Calculated properties

In3PAs2 [Imm2] / LDA (remark: doubtful) / elastic-constant Debye temperature T_D: 249.4 K
zinc-blende AgBr / PET-OMAD-S (machine-learned potential) / elastic-constant Debye temperature T_D: 97.47 K [experiment: AgBr (NaCl type, Fm-3m): Debye temperature = 137 K (from elastic constants)]
Al3In2PAs4 [Cm] / MACE-MPA-0 (machine-learned potential) / elastic-constant Debye temperature T_D: 298.6 K
Cs2IBr [P4/mmm] / PBE / elastic-constant Debye temperature T_D: 106.9 K
Al3PAsSb [Imm2] / PET-OMat-S (machine-learned potential) / elastic-constant Debye temperature T_D: 363.9 K
Mg3HgS2Se2 [Pmm2] / PBEsol / elastic-constant Debye temperature T_D: 224.5 K
NaAs [P212121] / PBEsol / elastic-constant Debye temperature T_D: 195.7 K
Al3PAs2 [Imm2] / PET-OMat-S (machine-learned potential) / elastic-constant Debye temperature T_D: 420.1 K
AlGaNP [Pm] / PET-OMat-S (machine-learned potential) / elastic-constant Debye temperature T_D: 513.8 K
CsCl-type GaRu / PBEsol / elastic-constant Debye temperature T_D: 436.9 K
AlGa2LuO6 [R3] / PBE / elastic-constant Debye temperature T_D: 508.1 K
Al6P5As [Cm] / GFN1-xTB (tight binding) / elastic-constant Debye temperature T_D: 454.2 K
MgCdSSe [Pmm2] / PBEsol / elastic-constant Debye temperature T_D: 228.2 K
NbScP2 [Pmc21] / MACE-MPA-0 (machine-learned potential) / elastic-constant Debye temperature T_D: 433.4 K
GaN / r2SCAN / elastic-constant Debye temperature T_D: 640.2 K [experiment: Debye temperature = 653 K (single crystal, from elastic constants, average of measured single-crystal elastic constants)]
AlIn2P2Sb [Imm2] / PET-OMat-S (machine-learned potential) / elastic-constant Debye temperature T_D: 277.5 K
AlInP2 [P3m1] / PBEsol+D3(BJ) / elastic-constant Debye temperature T_D: 367.7 K
BiPt [Pm-3m] / PET-OMat-S (machine-learned potential) / elastic-constant Debye temperature T_D: 114.8 K [experiment: BiPt (P63/mmc): Debye temperature = 157.6 K (single crystal, calorimetric, T^3 term of the low-temperature heat capacity in 0.1 T)]
Al2PAs [P3m1] / LDA / elastic-constant Debye temperature T_D: 449.4 K
NbHfCN [P4/mmm] / PBEsol / elastic-constant Debye temperature T_D: 625.3 K
ZnMnSeTe [Pm] / MACE-MPA-0 (machine-learned potential) / elastic-constant Debye temperature T_D: 231.4 K
SnGeSiN4 [Pm] / PET-OMat-S+D3(BJ) (machine-learned potential) / elastic-constant Debye temperature T_D: 496.4 K
Al6WNb [Cmmm] / PBEsol / elastic-constant Debye temperature T_D: 536.5 K
Al2CoRu [P4/mmm] / PBEsol / elastic-constant Debye temperature T_D: 577.9 K
Mg6Se5Te [P3m1] / r2SCAN / elastic-constant Debye temperature T_D: 245.0 K
MnCsH3 [Pm-3m] / SevenNet-0 (machine-learned potential) / elastic-constant Debye temperature T_D: 357.3 K
LiCr3O8 [Pnnm] / PBEsol (remark: not the ground state) / elastic-constant Debye temperature T_D: 510.8 K
Pb3SnTe4 [Cmmm] / PBEsol / elastic-constant Debye temperature T_D: 194.9 K
Sn3Si5 [Cmm2] / PET-OMat-S (machine-learned potential) / elastic-constant Debye temperature T_D: 335.4 K
ZrGeO4 [P2/c] / PBE / elastic-constant Debye temperature T_D: 435.2 K
In4PAs3 [Amm2] / PBEsol / elastic-constant Debye temperature T_D: 246.8 K
SiSn [Pmma] / LDA / elastic-constant Debye temperature T_D: 304.3 K